* marcasite-type CrSb2: GGA-PBEsol (remark: not the ground state) unit-cell parameter a 6.031 Å, unit cell dimension b 6.765 Å, length of lattice vector c 3.143 Å, calculated density 7.653 g/cc, avg. NN distance r_NN 2.655 Å; vs expt.: a = 6.028, b = 6.874, c = 3.272 Å (powder, on the paper's own axes), density 7.24 g/cm³ (loellingite)
* Fe3Ni3O8 [Imm2, orthorhombic]: MACE-MPA-0 (machine-learned potential) (remark: without LO-TO splitting) ω_max(Γ) 609 cm-1
* Ca5Ga2As6 [Pbam, orthorhombic]: MACE-MPA-0 (machine-learned potential) V/N 24.5 Å³ per atom; vs expt.: volume 23.90 Å³/atom (diffraction)
* MgMnTi4O8 [F-43m, cubic]: MACE-MPA-0 (machine-learned potential) polycrystalline longitudinal sound velocity 6.960 km/s, speed of sound (shear waves, polycrystal) 2.817 km/s, Debye temperature from elastic constants 422.1 K
* ordered Sr0.5Ca0.5Al2Si2 [P2/m, monoclinic]: MACE-MPA-0 (machine-learned potential) V/N 21.8 Å³ per atom
* zinc blende Si0.5Ge0.5: GGA-PBEsol ν_H 0.220, empirical-model Hv 8.498 GPa, polycrystalline longitudinal sound velocity 6.339 km/s, speed of sound (shear waves, polycrystal) 3.800 km/s, Debye temperature from elastic constants 450.4 K
* ordered CdSe0.25Te0.75 [P3m1, trigonal]: r²SCAN computed band gap E_g 0.82 eV
* SnWO5 [I4mm, tetragonal]: CHGNet 0.3.0 (machine-learned potential) V/N 19.1 Å³ per atom
* B2 MgAu: GGA-PBEsol computed band gap E_g 0.00 eV
* CuIn2SnO6 [P-6m2, hexagonal], -0.5% isotropic strain within the (0001) plane: GGA-PBEsol V/N 12.5 Å³ per atom
* ordered SnS1.8Se0.2, 2D sheet: r²SCAN (remark: doubtful) ionization energy 6.67 eV
* CdIn [P-6m2, hexagonal]: GGA-PBE D(E) averaged from about 0.2 eV below to about 0.2 eV above E_F 0.449 states/eV per atom, C11 41.54 GPa, C12 34.19 GPa, C13 29.64 GPa, C33 45.77 GPa, C44 -0.66 GPa
* rock salt GeSe: r²SCAN polycrystalline longitudinal sound velocity 4.779 km/s, speed of sound (shear waves, polycrystal) 2.959 km/s, Debye temperature from elastic constants 346.5 K
* CuMg [Pm-3m], +0.75% shear strain between [001] and [110]: EAM (force field) strain-induced change in total energy 0.131 meV/atom, stress in shear 0.326 GPa
* Sr2TiRuO6 [P4/mmm], at 6 GPa: GGA-PBE volume change -3.182 %
* RuIr [P-6m2, hexagonal], -3% isotropic strain within the (0001) plane: GGA-PBE V/N 13.5 Å³ per atom
* Tl2TaNbO6 [P4/mmm]: GGA-PBEsol VRH shear modulus G 104.8 GPa, isotropic Young's modulus in the Voigt–Reuss–Hill (VRH) scheme 267.4 GPa, C11 383.2 GPa, C12 105.8 GPa, C13 105.8 GPa, C33 382.6 GPa
* Na3BN2 [P21/c, monoclinic], -0.8% isotropic strain within the (100) plane: PET-OMat-S (machine-learned potential) V/N 13.9 Å³ per atom; vs expt.: unstrained Na3BN2 (P21/c): volume 13.87 Å³/atom (diffraction)
* GeHf2O6 [C2, monoclinic]: GGA-PBEsol calculated density 5.744 g/cc, avg. NN distance r_NN 1.838 Å, unit-cell parameter a 9.381 Å, unit cell dimension b 6.153 Å, length of lattice vector c 5.526 Å, β (conventional cell) 107.7 deg
* AlBN2 [P3m1, trigonal], -1% isotropic strain within the (0001) plane: GGA-PBEsol electron band mass 0.49 m0
* skutterudite-type NiP3: GGA-PBE V/N 15.2 Å³ per atom; vs expt.: volume 14.92 Å³/atom (diffraction)
* YGa4AlN6 [P3m1]: HSE06@PBE computed minimum vertical band gap 2.901 eV
* ordered Sn0.2Si0.8C [R3m, rhombohedral]: GFN1-xTB (tight binding) V/N 11.7 Å³ per atom
* ordered Hf0.5Zr0.5Sn0.5Ge0.5O4 [Pm, monoclinic], under uniaxial strain of -1% in the [001] direction: GGA-PBEsol electron band mass 0.38 m0
* AlMo [Cmmm]: DFT-LDA (remark: doubtful) Fermi-surface average of v_F 6.539 10⁵ m/s
* ZnO [F-43m]: GW (G₀W₀@PBE) computed band gap E_g 1.88 eV; vs expt.: band gap 3.27 eV (zinc blende)
* Ti3PtSi4 [Pm]: GGA-PBEsol D(E) averaged from about 0.2 eV below to about 0.2 eV above E_F 0.636 states/eV per atom
* ScCu2AlO4 [P-3m1, trigonal]: SevenNet-l3i5 (machine-learned potential) V/N 11.6 Å³ per atom
* NaLiSiH6 [F-43m, cubic]: r²SCAN lowest optical phonon frequency at Γ (imaginary shown as negative) 44.74 cm-1
* Nb6CN2 [P-3m1, trigonal], -2% isotropic strain within the (0001) plane: r²SCAN strain-induced change in total energy 14.48 meV/atom, average in-plane stress (tensile positive) -8.362 GPa
* HfSiC2 [P63mc, hexagonal], P = 10 GPa: GGA-PBEsol volume change -5.073 %
* NbWO5 [Pmc21, orthorhombic]: GGA-PBE calculated density 4.726 g/cc, avg. NN distance r_NN 1.852 Å, unit-cell parameter a 3.623 Å, unit cell dimension b 5.752 Å, length of lattice vector c 12.03 Å, mean Nb-site bond distance (CN = 5) 1.956 Å